Compound	Space group	experiment	Theory	Result
trigonal Sc3Hf6Ti3AsTe23(0001)	P3, No. 143	-	the study of adsorption in HSE06 (starting from r²SCAN's structures)	E_ads of COOH (HSE06) -0.68 eV
monoclinic Cd2In2Se5	Pm, No. 6	-	r²SCAN+rVV10	energy of exfoliation 16.9 meV/Å^2; non-dispersion part of the exfoliation energy 3.4 meV/Å^2
orthorhombic Cu2HgSiS4	Pmn21, No. 31	-	DD-RSH-CAM with spin-orbit coupling	theoretical VBM–CBM gap 2.14 eV
hexagonal K4Pt3Bi2	P-62m, No. 189	-	r²SCAN	incompressibility 49 GPa
cubic Ca15HgO16	Im-3m, No. 229	-	r²SCAN	theoretical E_g^SOC 2.77 eV
monoclinic Sc6Ti6ON10	C2/m, No. 12	-	r²SCAN	mass density 4.77 g/cm³; E_coh 6.60 eV atom⁻¹; electronic density of states at the Fermi level N(E_F) 0.245 per eV per atom
monoclinic Ce2GeSi	P21/m, No. 11	-	r²SCAN	mass density 6.30 g/cm³; energy above the lowest-energy combination of other phases 25 meV per atom; E_coh 4.92 eV atom⁻¹; electronic density of states at the Fermi level N(E_F) 0.75 per eV per atom
orthorhombic FeAl2SiN4	Pmn21, No. 31	-	r²SCAN	E_f -1.16 eV atom⁻¹
hexagonal Hf5Ge3Si	P63/mcm, No. 193	-	r²SCAN	G 94 GPa; tensile modulus 230 GPa
Bi2Ru2O7 pyrochlore	-	-	r²SCAN	mass density 8.82 g/cm³; energy above the lowest-energy combination of other phases 8 meV per atom; E_coh 4.59 eV atom⁻¹; electronic density of states at the Fermi level N(E_F) 0.24 per eV per atom
tetragonal FeAl	P4/mmm, No. 123	FeAl (Pm-3m): density = 5.56 g/cm³	r²SCAN	mass density 5.44 g/cm³; energy above the lowest-energy combination of other phases 45 meV per atom; E_coh 4.33 eV atom⁻¹; electronic density of states at the Fermi level N(E_F) 0.50 per eV per atom
double perovskite La2ZnTiO6	-	volume = 12.33 Å³/atom (diffraction)	r²SCAN	volume 12.4 A^3/atom